Calculated properties

AgBrCl (space group P21/m) was studied in vdW-DF-C09, where its formation energy equals -0.52 eV/atom.

Within LDA, TiOs2Pb (space group Fm-3m) (remark: without LO-TO splitting) is found to have a highest zone-center phonon frequency of 193 cm-1.

Al2B4As5P (space group Cm) was studied in LDA (remark: doubtful: it includes the strain energy of another functional's geometry), where its energy of mixing from AlB2As3 and AlB2P3 in the P3m1 structure equals 11.53 meV/atom.

Within HISS+SOC, CsRbOsO4 (space group I-4) is found to have a calculated band gap of 3.29 eV.

Within r²SCAN+rVV10, CoAlRuCu (space group I4/mmm) is found to have a net magnetic moment of 0.61 μB/atom.

L12 FePd3 (space group Pm-3m) (+4.5% biaxial strain in the (110) plane) was studied in PBEsol, where its lowest optical phonon at the zone centre (negative if imaginary) equals 97.53 cm⁻¹.

Within PBEsol, Ba2LaTaO6 (space group C2/m) (under an applied pressure of 2.5 GPa) is found to have a lowest optical phonon at the zone centre (negative if imaginary) of 68.60 cm⁻¹.

Ge4F4IBr3 (space group Cm) was studied in r²SCAN+rVV10, where its density equals 4.473 g/cm³, its mean distance to the nearest neighbour equals 2.128 Å, its lattice constant a equals 8.510 Å, its lattice constant b equals 7.830 Å, its lattice constant c equals 9.195 Å and its β of the conventional cell equals 117.3 °.

MgPtCuPb (space group F-43m) was studied in HSE06, where its density of states within about 0.2 eV of the Fermi level equals 0.224 states/eV per atom, its mean Fermi velocity equals 11.30 10⁵ m/s, its shear modulus (Hill average) equals 13.50 GPa, its Young's modulus (Hill average) equals 38.62 GPa, its elastic constant C11 equals 94.82 GPa and its elastic constant C12 equals 91.75 GPa.

Within r2SCAN, Pb3ZnSTe3 (space group R3m) (lattice fixed to that of Pb3CdSTe3) is found to have a mean distance to the nearest neighbour of 2.977 Å and a mean distance from the Zn site to its 6 nearest neighbours of 3.018 Å.

Within r²SCAN+rVV10, antiperovskite Co3InN is found to have a net magnetic moment of 0.66 μB/atom.

Within PBEsol+DMFT, HfV2N (space group P4/nmm) is found to have a largest lasting moment of a d shell in the paramagnet of 0.448 μB, a largest instantaneous moment of a d shell of 1.932 μB and a mass enhancement of the quasiparticles of 1.346.

Within r2SCAN, Sr2Pt2Al (space group Immm) is found to have a volume of 23.9 Å³/atom.

Within HSE06+D3(BJ), HgHCl (space group P1) is found to have a calculated smallest direct gap of 3.386 eV, a hole mass (harmonic mean over directions) of 1.750 m_e, a shear modulus (Hill average) of 4.51 GPa, a Young's modulus (Hill average) of 11.55 GPa, a Poisson's ratio (Hill average) of 0.281 and a longitudinal speed of sound in a polycrystal of 1.596 km/s.

SnHg4Se5 (space group I-4) was studied in r²SCAN+SOC, where its formation energy equals -0.24 eV/atom.

Within rVV10, Mo3S4SeTe (space group Cm) (under an applied pressure of 6 GPa) is found to have a lowest optical phonon at the zone centre (negative if imaginary) of 95.51 cm⁻¹.

In5GaSb6 (space group P3m1) was studied in PET-MAD-S 1.6 (machine-learned potential), where its bulk modulus equals 44 GPa.

LiIr2 (space group Fd-3m) was studied in r2SCAN, where its volume equals 16.0 Å³/atom.

Within HSE06, Tl2HgSiSe4 (space group I-42m) (+2.4% shear strain between [110] and [001]) is found to have a calculated smallest direct gap of 1.472 eV, an energy relative to the unstrained cell of 0.313 meV/atom and a shear stress of 0.159 GPa.

Within r2SCAN, tungsten dinitride (space group P-6m2) is found to have a volume of 9.5 Å³/atom. As measured, WN2 (R-3m) has a volume of 13.18 Å³/atom (diffraction).

Cs3KH3Br (space group Pmmm) was studied in r2SCAN, where its mean distance from K to its 6 nearest neighbours equals 3.155 Å.

potassium trithioantimonate(III) (space group R3m) was studied in r2SCAN, where its calculated band gap equals 3.02 eV.

Within PBEsol, strontium pyroniobate (space group C2/m) is found to have a formation energy of -2.94 eV/atom.

Within PET-OMat-S (machine-learned potential), Zn7S3Te4 (space group Imm2) is found to have a formation energy of -0.57 eV/atom.

CrGeF6 (space group R-3) was studied in r²SCAN-L, where its net magnetic moment equals 0.50 μB/atom.

Ga4AlBN6 (space group R3) (ε_[0001] = +2%, uniaxial) was studied in r2SCAN, where its energy relative to the unstrained cell equals 4.821 meV/atom and its uniaxial stress, positive in tension equals 7.574 GPa.

KRbLaYS4 (space group P2/m) was studied in PBEsol, where its static dielectric constant equals 13.0.

CaCu2Sn2 (space group C2/m) (-1.5% uniaxial strain along [001], other dimensions held) was studied in r2SCAN, where its lowest optical phonon at the zone centre (negative if imaginary) equals 95.79 cm⁻¹.

Sn2TiS3Se3 (space group P3m1) (at 1 GPa) was studied in HSE06, where its calculated band gap equals 0.94 eV.

In2SnBi2 (space group C2/m) (ε_biax = +1% in the (100) plane) was studied in r2SCAN (remark: doubtful), where its density of states within about 0.2 eV of the Fermi level equals 0.395 states/eV per atom and its energy relative to the unstrained cell equals 1.055 meV/atom.

Mg2YNi2 (space group I4/mmm) was studied in HISS (remark: without LO-TO splitting), where its highest zone-center phonon frequency equals 346 cm-1.

Within HSE06, hexagonal molybdenum monophosphide (under +2.4% shear between [11-20] and [0001]) (remark: without LO-TO splitting) is found to have a highest zone-center phonon frequency of 443 cm-1. In the lab, unstrained MoP (P-6m2) shows a highest zone-centre phonon of 409 cm⁻¹ (single crystal, Raman at room temperature).